Calculated properties

## HgZn3Si12P3 (P-31m)
DFT-HSE06 results
calculated bandgap: 0.8 eV

## tetragonal HgBeF4 (#141)
DD-RSH-CAM with spin-orbit coupling results
calculated bandgap: 8.5 eV

## tetragonal InAl3Sb4 (#115)
r²SCAN+rVV10 results
calculated bandgap: 1.2 eV

## Li31MnO8SeCl15 (Pm)
DFT-HSE06 results
calculated bandgap: 4.2 eV

## triclinic Li3As4O12 (#2)
DFT-HSE06 results
calculated bandgap: 4.5 eV

## Ca2CdAs2 (Cmc21)
DD-RSH-CAM with spin-orbit coupling results
calculated bandgap: 1.6 eV
expt.: band gap = 1.0 eV (UV/vis absorption)

## tetragonal Ni4Pt (#87)
DFT-r2SCAN results
calculated bandgap: 0.0 eV

## spinel CdGa2O4
DFT-HSE06 results
calculated bandgap: 3.4 eV
expt.: band gap = 3.5 eV (powder, diffuse reflectance)